First-principles data

When K3Ta2AsSe11 (Cc) is measured, the volume is 27.78 Å³/atom (diffraction).
Task: estimate the PBE0 result for K<sub>3</sub>Ta<sub>2</sub>AsSe<sub>11</sub> (Cc).
Answer: volume 30 Å³ per atom

When Cs2CdGe3Se8 (P212121) is measured, the band gap is 2.49 eV (orthorhombic).
Q: What does r2SCAN0 give for Cs<sub>2</sub>CdGe<sub>3</sub>Se<sub>8</sub> (P2<sub>1</sub>2<sub>1</sub>2<sub>1</sub>) (cell and ions relaxed in r2SCAN+rVV10)?
A: The theoretical least direct gap is 3.30 eV.

In experiments on LaPt2 (Fd-3m), a = 7.776 Å (C15).
Q: What does BLYP give for C15 LaPt<sub>2</sub>?
A: The lattice constant a is 8.028 Å.

Task: estimate the RPBE result for wolframite-type MgMoO4 (P2/c).
Answer: electronic permittivity 4.64

Q: What does revPBE+D3 give for half-Heusler zirconium nickel stannide?
A: The elastic constant C33 is 261 GPa, the elastic constant C44 is 73.9 GPa and the elastic constant C66 is 73.9 GPa.

In the lab, Ti3Ir (Pm-3n) shows a = 5.009 Å (A15).
Task: estimate the HSEsol result for A15 Ti<sub>3</sub>Ir.
Answer: lattice constant a 4.952 Å

Experimentally, GdAg2 (I4/mmm) has a = 3.728, c = 9.296 Å (MoSi2 type, X-ray diffraction).
Task: estimate the revPBE+D3 result for GdAg<sub>2</sub> (I4/mmm).
Answer: lattice constant a 3.670 Å and lattice constant c 9.265 Å

Task: estimate the revPBE+D3 result for antimony sulfide bromide (SbSBr) (Pnma).
Answer: energy of formation -0.5 eV per atom

In the lab, CdFe2O4 (Fd-3m) shows a band gap of 2.3 eV (n-type electrode).
Task: estimate the r2SCANh result for spinel cadmium iron oxide (Fd-3m) (geometry: r2SCAN+U).
Answer: theoretical band gap 2.8 eV

As measured, ZrAu2 (I4/mmm) has a = 3.53 Å (MoSi2 type).
Task: estimate the r2SCAN+D3 result for ZrAu<sub>2</sub> (I4/mmm).
Answer: lattice constant a 3.550 Å and lattice constant c 8.787 Å

In the lab, CaCO3 (R-3c) shows a bulk modulus of 73.3 GPa (calcite, 298 K).
Task: estimate the r2SCAN0 result for calcite calcium carbonate.
Answer: bulk modulus 86 GPa

Measurements on BaS (Fm-3m) find a formation enthalpy of -460 kJ/mol (298 K, tabulated standard enthalpy).
Task: estimate the revPBE+D3 result for rock-salt BaS (Fm-3m).
Answer: energy of formation -2.2 eV per atom

Q: What does LAK give for BiCdO<sub>2</sub>Cl (P2<sub>1</sub>/m)?
A: The energy of formation is -1.5 eV per atom.

In experiments on Mg3(BO3)2 (Pnnm), a = 4.497, b = 5.398, c = 8.416 Å (diffraction, on the paper's own axes).
Task: estimate the revPBE+D3 result for kotoite-type trimagnesium diborate.
Answer: lattice constant a 4.513 Å, lattice constant b 5.398 Å and lattice constant c 8.430 Å

Q: What does SCAN give for Na<sub>2</sub>Be<sub>4</sub>(B<sub>2</sub>O<sub>5</sub>)(BO<sub>3</sub>)<sub>2</sub> (P1)?
A: The energy of formation is -2.7 eV per atom.

Task: estimate the PBEsol, harmonic, on the crystal relaxed again in that result for NdVO4 (I41/amd).
Answer: highest phonon at Γ with LO-TO splitting 940 cm⁻¹

Q: What does PBE+D3 give for Na<sub>2</sub>MnGe<sub>2</sub>Se<sub>6</sub> (I4/mcm) (remark: D3 may have made this false; in its own antiferromagnetic order)?
A: The net moment is 0.0 μB per atom.

Experimentally, Tl4PbTe3 (I4/mcm) has a = 8.856 Å (tetragonal).
Q: What does r²SCAN give for Tl<sub>4</sub>PbTe<sub>3</sub> (I4/mcm)?
A: The lattice constant a is 8.959 Å and the lattice constant c is 13.329 Å.

Task: estimate the vdW-DF3-opt2 result for CsTmCdTe<sub>3</sub> (Cmcm).
Answer: energy of formation -1.1 eV per atom

As measured, LuFe2O4 (R-3m) has a band gap of 0.5 eV (optical spectroscopy).
Task: estimate the PBE0 result for LuFe<sub>2</sub>O<sub>4</sub> (R-3m).
Answer: theoretical band gap 2.1 eV

Experiment gives WSi2 (I4/mmm) a bulk modulus of 222 GPa.
Task: estimate the r²SCAN result for tetragonal tungsten silicide (I4/mmm).
Answer: bulk modulus 235 GPa

When ThO2 (Fm-3m) is measured, the volume is 14.63 Å³/atom (diffraction).
Task: estimate the HSEsol result for cubic thorium(IV) oxide.
Answer: volume 14 Å³ per atom

Q: What does revPBE give for scheelite calcium wolframate (remark: the highest polar mode's)?
A: The TO phonon at Γ is 762 cm⁻¹.

When WO2 (P21/c) is measured, a = 4.86, c = 2.77 Å (distorted rutile, rutile-type subcell of distorted structure, on the paper's own axes).
Task: estimate the LDA result for monoclinic WO2 (P21/c).
Answer: lattice constant a 5.526 Å, lattice constant b 4.862 Å, lattice constant c 5.615 Å and cell angle β 120.81 degrees

Q: What does MS2 give for tetraboron carbide (B<sub>4</sub>C) (Cm)?
A: The volume is 7 Å³ per atom.

Q: What does LC-ωPBE give for Tl2Hg3S4 (C2/c) (on the r2SCAN+rVV10 structure)?
A: The theoretical least direct gap is 6.68 eV.

In the lab, CdIn2Te4 (I-4) shows a volume of 34.10 Å³/atom (diffraction).
Q: What does PBE give for defect chalcopyrite cadmium indium telluride?
A: The volume is 37 Å³ per atom.

As measured, CsH2PO4 (P21/m) has a formation enthalpy of -374 kcal/mol (298 K).
Task: estimate the LAK result for caesium dihydrogen phosphate (CsH<sub>2</sub>PO<sub>4</sub>) (P2<sub>1</sub>/m).
Answer: energy of formation -2.0 eV per atom

When BeCl2 (Ibam) is measured, the volume is 22.58 Å³/atom (diffraction).
Q: What does revPBE give for α-BeCl2 (Ibam) (remark: it relaxed far from the starting structure)?
A: The volume is 41 Å³ per atom.

In the lab, LiMgVO4 (Cmcm) shows a band gap of 3.43 eV (powder, UV-Vis diffuse reflectance).
Q: What does HSE06 give for LiMgVO<sub>4</sub> (Cmcm)?
A: The theoretical least direct gap is 5.39 eV.

As measured, Sr2CuO2Br2 (I4/mmm) has a = 3.991, c = 17.136 Å (diffraction).
Task: estimate the PBEsol result for Sr<sub>2</sub>CuO<sub>2</sub>Br<sub>2</sub> (I4/mmm).
Answer: lattice constant a 3.939 Å and lattice constant c 17.560 Å

Q: What does BEEF-vdW give for B2 RuGa (Pm-3m)?
A: The net moment is 0.0 μB per atom.